Simulation summary

[PET-OMAD-S (machine-learned potential)] ordered PtTe0.25S0.75 (I-42m, no. 121): V/N = 20.3 A^3/atom
[PET-MAD-S 1.6 (machine-learned potential)] TiP-type zirconium monoarsenide: V/N = 20.6 A^3/atom; vs measured: volume = 20.16 Å³/atom (diffraction)
[PBEsol on HSE06 bands + SOC] YInN2 (P3m1, no. 156): isotropically averaged electron mobility μe at 300 K = 703.2 cm²/(V s), in-plane (basal) electron mobility at 300 K = 895.3 cm²/(V s), μn (∥ c, T = 300 K) = 318.9 cm²/(V s)
[PBE+D3(BJ)] BaAlSi (P-6m2, no. 187): formation enthalpy = -0.39 eV atom⁻¹